r2SCAN+rVV10 gives manganous sulfide (I-4m2, no. 119) (ε_biax = +1% in the (001) plane) a net magnetic moment of 0.00 μB/atom. HSE gives ceria (ceric oxide) (+1% uniaxial strain parallel to [110]) a calculated band gap of 3.41 eV. Measurements on unstrained CeO2 (fluorite, Fm-3m) find a band gap of 3.23 eV (diffuse reflectance). HSE predicts that anhydrous magnesium chloride (Pnnm, no. 58) has a calculated band gap of 5.94 eV. When MgCl2 (R-3m) is measured, the band gap is 9.2 eV. revPBE predicts that TaAu7 (Im-3m, no. 229) has a lowest optical phonon at the zone centre (negative if imaginary) of -47.39 cm⁻¹. PET-OMat-S (machine-learned potential) predicts that RuCoNi (I4mm) has a shear modulus (Hill average) of 111.6 GPa, a Young's modulus (Hill average) of 279.4 GPa, an elastic constant C11 of 355.9 GPa, an elastic constant C12 of 75.03 GPa, an elastic constant C13 of 145.5 GPa and an elastic constant C33 of 248.6 GPa. PET-OMat-S (machine-learned potential) gives CaZrPt6B (P4mm, no. 99) a formation energy of -0.85 eV/atom. MACE-MPA-0 (machine-learned potential) predicts that YAl3O6 (R3, no. 146) has a shear modulus (Hill average) of 97.02 GPa, a Young's modulus (Hill average) of 247.6 GPa, an elastic constant C11 of 359.4 GPa, an elastic constant C12 of 151.3 GPa, an elastic constant C13 of 91.15 GPa and an elastic constant C33 of 294.1 GPa. GGA-PBE predicts that Sc3AlN4 (C2/m, no. 12) has a calculated band gap of 0.27 eV. PBE+D3 gives 6H-zinc monosulfide (starting from P63mc structure 2) a volume of 19.5 Å³/atom. Experimentally, ZnS (8-layer polytype, P63mc) has a volume of 19.71 Å³/atom (diffraction). GGA-PBEsol predicts that SnSi2O6 (C222, no. 21) (+1.2% uniaxial strain parallel to [010]) has an energy relative to the unstrained cell of 0.375 meV/atom and a uniaxial stress, positive in tension of 0.616 GPa. GGA-PBEsol gives a sheet of Sc2Te3 a mean in-plane Young's modulus of the sheet of 66.25 N/m. PW91 gives RuCu (Pm-3m) (at 12 GPa) a density of states within about 0.2 eV of the Fermi level of 1.206 states/eV per atom and a mean Fermi velocity of 3.912 10⁵ m/s. GGA-PBEsol gives Al5Co2MnPtIr (Pm) a formation energy of -0.68 eV/atom. r²SCAN gives Cd5S4Se (Cm, no. 8) a formation energy of -0.78 eV/atom. GGA-PBEsol gives ZrCu (Pm-3m) a density of states within about 0.2 eV of the Fermi level of 1.404 states/eV per atom and a mean Fermi velocity of 2.922 10⁵ m/s. GGA-PBE predicts that ScInGa2O6 (R3, no. 146) (-2.4% uniaxial strain parallel to [1-100]) has a calculated band gap of 2.86 eV. LDA (VWN) predicts that SbAl2P3 (P3m1, no. 156) has a density of states within about 0.2 eV of the Fermi level of 0.294 states/eV per atom. r²SCAN predicts that SnSiGe2 (P3m1, no. 156) (+1.2% uniaxial strain parallel to [11-20]) has an energy relative to the unstrained cell of 1.302 meV/atom and a uniaxial stress, positive in tension of 1.351 GPa. LDA predicts that RuNiAl2 (P4mm, no. 99) (+1.5% uniaxial strain parallel to [001]) has a density of states within about 0.4 eV of the Fermi level of 0.453 states/eV per atom, an energy relative to the unstrained cell of 2.292 meV/atom and a uniaxial stress, positive in tension of 3.843 GPa. r²SCAN gives Ca (I4/mmm) a volume of 43.4 Å³/atom. As measured, Ca (Fm-3m) has a volume of 43.34 Å³/atom (diffraction). LDA predicts that AlBNAs (P-6m2, no. 187) (ε_biax = +0.5% in the (0001) plane) has a calculated band gap of 0.56 eV. GGA-PBEsol predicts that InGaAlP3 (P3m1, no. 156) (ε_biax = -1% in the (0001) plane) has a volume of 21.6 Å³/atom. BLYP+D3 predicts that CsCuCl3 (C2221) has a calculated smallest direct gap of 0.301 eV. As measured, CsCuCl3 (hexagonal, P6122) has an optical gap of 2.2 eV (film, 298 K, direct, UV-Vis Tauc plot). HSE06@PBE gives Cd2Zn2S3Se (P3m1, no. 156) ((0001) biaxial strain, ε∥ = +3%, ε⊥ = 0) a calculated smallest direct gap of 1.667 eV. GGA-PBEsol gives LaLuGa2O6 (P4/mmm, no. 123) a calculated smallest direct gap of 3.215 eV. HSE06@PBE gives a 2D slab of magnesium dibromide a calculated smallest direct gap of 6.066 eV. optB88-vdW predicts that delafossite copper scandium oxide (R-3m, no. 166) (remark: without LO-TO splitting) has a highest zone-center phonon frequency of 678 cm-1. GGA-PBEsol gives InAlPBi (R3m, no. 160) a bulk modulus of 51 GPa. r²SCAN predicts that Pd3As (I-4) (+2% biaxial strain in the (001) plane) has a volume of 15.5 Å³/atom. CHGNet 0.3.0 (machine-learned potential) predicts that γ′-Ni3Ga has a lowest optical phonon at the zone centre (negative if imaginary) of 125.9 cm⁻¹. GW (G0W0@PBE) gives Hf2ZrS3Se3 (P3m1, no. 156) (ε_biax = +1.5% in the (0001) plane) a calculated band gap of 1.16 eV. MACE-MPA-0 (machine-learned potential) predicts that SiGe (P2_1/m, no. 11) (ε_biax = -1% in the (001) plane) has a lowest optical phonon at the zone centre (negative if imaginary) of 92.22 cm⁻¹.